Simulation summary

At the r2SCAN level, an orthorhombic SnNi5(100) slab [Cmmm] (d_slab = 7.3 Å) shows a DOS within ~0.2 eV of E_F of 1.109 states/eV per atom, a spin polarization around the Fermi energy of -55.74 % and a largest single-site spin moment (m_max) of 0.540 Bohr magnetons.

At the HSE06 level, a Cu3Au-type Pt3Mn(311) slab (d_slab = 5.8 Å) shows a DOS within ~0.2 eV of E_F of 0.440 states/eV per atom, a spin polarization around the Fermi energy of -4.45 % and a largest single-site spin moment (m_max) of 4.440 Bohr magnetons.

According to r²SCAN+rVV10, a hexagonal Al2NiPtTi2(11-20) slab [P-6m2] (d_slab = 4.3 Å) has a DOS within ~0.2 eV of E_F of 1.070 states/eV per atom.

At the LDA (VWN) level, tetragonal CoFeBaP2 [I-4m2] shows a DOS within ~0.2 eV of E_F of 0.458 states/eV per atom.

According to r2SCAN, a (11-20) film of TiAuAl (about 11 Å thick, with Sn for the outermost Al) (remark: doubtful) has a DOS within ~0.2 eV of E_F of 0.630 states/eV per atom, a spin polarization around the Fermi energy of -2.17 % and a largest single-site spin moment (m_max) of 0.782 Bohr magnetons.

According to r2SCAN, a monoclinic Sc3Te4(001) slab [C2/m] (d_slab = 18.8 Å) has a DOS within ~0.2 eV of E_F of 0.507 states/eV per atom.

According to v2-sregTM, an ultrathin sheet of rhombohedral TaHf2Se6 [R-3] (3 layers thick) has a DOS within ~0.2 eV of E_F of 0.422 states/eV per atom.

According to HISS, YFe2BSi [I4mm] (remark: doubtful: the run may have ended in a false, metastable or unconverged electronic or spin state) has a DOS within ~0.2 eV of E_F of 0.341 states/eV per atom, a spin polarization around the Fermi energy of 5.24 % and a largest single-site spin moment (m_max) of 2.923 Bohr magnetons.

According to r2SCAN, a (11-20) film of CaGe2 (about 10 Å thick, with Ba for the outermost Ca) has a DOS within ~0.2 eV of E_F of 0.421 states/eV per atom.

According to PBEsol, a tetragonal GaAgAu2Ba(100) slab [I-4m2] (d_slab = 6.7 Å) has a DOS within ~0.2 eV of E_F of 0.400 states/eV per atom.

At the HSE06 level, cubic NpN [Fm-3m] (remark: doubtful: the cells may be in different spin or electronic states, so their differences needn't come from the stated change) shows a DOS within ~0.2 eV of E_F of 0.383 states/eV per atom, a spin polarization around the Fermi energy of 29.35 % and a largest single-site spin moment (m_max) of 2.875 Bohr magnetons. Measurements on it find an ordered moment of 1.4 μB (for Np, on a polycrystal).

At the r2SCAN level, CrZn4 [I4/m] shows a DOS within ~0.2 eV of E_F of 0.276 states/eV per atom, a spin polarization around the Fermi energy of -14.06 % and a largest single-site spin moment (m_max) of 3.716 Bohr magnetons.

At the r²SCAN+SOC level, Ru5Ir4 [I4/mmm] shows a DOS within ~0.2 eV of E_F of 0.883 states/eV per atom.

According to WC, orthorhombic Al3NiRh2Zr2Hf [Amm2] has a DOS within ~0.2 eV of E_F of 0.533 states/eV per atom.

At the HSE06 level, tetragonal Sn4Cu [P4/nbm] shows a DOS within ~0.2 eV of E_F of 0.375 states/eV per atom.

At the r2SCAN level, the (110) surface of Hf5ZrCo4 [P4/mmm] (4.4 Å film) shows a DOS within ~0.2 eV of E_F of 0.802 states/eV per atom and a largest single-site spin moment (m_max) of 0.906 Bohr magnetons.

According to HSE06, a tetragonal CuPdV3(110) slab [I4mm] (d_slab = 6.4 Å) has a DOS within ~0.2 eV of E_F of 0.617 states/eV per atom.

At the HSE06 level, an orthorhombic Ir2Si(100) slab [Pnma] (d_slab = 10.5 Å) shows a DOS within ~0.2 eV of E_F of 0.403 states/eV per atom.

According to r2SCAN, a tetragonal Rh4WMg3(100) slab [I4/mmm] (d_slab = 10.9 Å) has a DOS within ~0.2 eV of E_F of 0.437 states/eV per atom.

At the r2SCAN level, a tetragonal Pt4BaB4(001) slab [I4/m] (d_slab = 7.0 Å) (remark: doubtful: the cells may differ in a second way, such as a distortion that only some of them made, so their differences needn't come from the stated change) shows a DOS within ~0.2 eV of E_F of 0.168 states/eV per atom.

According to PBEsol, the (111) surface of Ti6In2N [Fm-3m] (4.8 Å film) has a DOS within ~0.2 eV of E_F of 1.795 states/eV per atom.

At the PBEsol level, a cubic InCuAgHf(110) slab [F-43m] (d_slab = 13.8 Å) (remark: doubtful: the cells may differ in a second way, such as a distortion that only some of them made, so their differences needn't come from the stated change) shows a DOS within ~0.2 eV of E_F of 0.437 states/eV per atom.

At the r²SCAN+D3(BJ) level, a tetragonal Al2ZnW(100) slab [I-4m2] (d_slab = 9.2 Å) shows a DOS within ~0.2 eV of E_F of 0.400 states/eV per atom.

According to BLYP, an orthorhombic RhIr5(110) slab [Amm2] (d_slab = 5.8 Å) has a DOS within ~0.2 eV of E_F of 1.226 states/eV per atom.